| Formula | Symmetry | System | measured | Method | Result |
|---|---|---|---|---|---|
| NiAs-type titanium arsenide | - | - | - | DFT (PBEsol) | volume per atom 17.1 Å³/atom |
| ordered In0.5Ga0.5N | P3m1 | - | - | PET-OMat-S (machine-learned potential) | volume per atom 13.9 Å³/atom |
| B2AsN | P-4m2 | - | - | HSE03 | calculated direct band gap 0.569 eV |
| titanium tungsten ruthenium carbide TiWRuC | P-6m2 | in the TiWAlC lattice | - | DFT (r2SCAN) | calculated electronic band gap 0.00 eV |
| rock salt strontium oxide | - | under biaxial strain of -3% in the (001) plane | unstrained SrO (NaCl structure, Fm-3m): smallest direct gap 5.79 eV (2 K, at X) | DFT (PBE) | calculated direct band gap 3.311 eV |
| TiO2-II | Pbcn | - | TiO2 (anatase, I41/amd): smallest direct gap 3.5 eV | hybrid DFT (HSE06) | calculated direct band gap 4.122 eV |
| wurtzite AlN | P63mc | +3% biaxial strain in the (0001) plane | - | DFT (PBE) | CBM effective mass 0.28 m_e |
| MoRhAl2 | P4/mmm | - | - | DFT (PBEsol) | near-Fermi-level density of states (DOS, window half-width ≈ 0.2 eV) 0.569 states/eV per atom; mean Fermi speed 5.725 10⁵ m/s; Hill shear modulus 99.11 GPa; VRH Young's modulus 253.9 GPa; elastic stiffness c11 347.7 GPa; elastic stiffness c12 81.54 GPa |
| intermetallic PdRh3 | Pm-3m | - | - | DFT (PBE) | near-Fermi-level density of states (DOS, window half-width ≈ 0.4 eV) 1.763 states/eV per atom; mixing energy relative to Pd and Rh in the Fm-3m structure 95.05 meV/atom |
| c-boron arsenide | - | 12 GPa | BAs (cubic (zinc blende), F-43m) at ambient pressure: band gap 1.82 eV (single crystal, 300 K, UV-visible absorption) | GW (G₀W₀@PBE) | calculated electronic band gap 1.70 eV |
| ordered GaP0.5As0.5 | P3m1 | - | GaP0.5As0.5 (alloy, F-43m): smallest direct gap 2.04 eV (polycrystal, 1e+17 carriers per cm³, 300 K, electroreflectance) | revTPSS | calculated direct band gap 0.963 eV |
| yttrium gallium nitride YGaN2 | P-4m2 | - | - | DFT (PBEsol) | minimum optical phonon frequency ω_min at the Γ point (imaginary modes negative) 162.2 cm-1; mean clamped-ion dielectric constant 7.212; polarization-averaged long-wavelength refractive index 2.686 |
| bcc vanadium | - | under uniaxial strain of +1.5% in the [001] direction, other dimensions fixed | unstrained V (Im-3m): plasma energy 5.29 eV (from infrared Drude fit, optical), plasma energy 4.9 eV (295 K, Drude fit) | DFT (PBEsol) | near-Fermi-level density of states (DOS, window half-width ≈ 0.2 eV) 1.736 states/eV per atom; mean Fermi speed 4.023 10⁵ m/s; directionally averaged bare plasma frequency 8.279 eV; basal-plane Drude plasma energy ħω_p 8.309 eV; intraband plasma energy for polarisation parallel to the c axis 8.220 eV; (ρλ)_avg over directions 3.430 10⁻¹⁶ Ω m² |
| intermetallic PtCu | P-6m2 | - | - | DFT (PBEsol) | 300 K lattice-scattering resistivity in the basal plane 3.514 uOhm cm; c-axis electron-phonon resistivity at 300 K 7.164 uOhm cm; dimensionless electron–phonon coupling λel-ph 0.178; electron mean free path at 300 K 19.84 nm |
| B3N2P | Imm2 | - | - | DFT (PBEsol) | Hill shear modulus 251.7 GPa; VRH Young's modulus 577.1 GPa; Voigt-Reuss-Hill Poisson ratio ν_VRH 0.147; empirically predicted hardness HV 38.00 GPa; isotropic aggregate VP 13.55 km s⁻¹ |
| antifluorite potassium hexachloroplatinate | - | - | - | HSE06@PBE | calculated direct band gap 3.109 eV |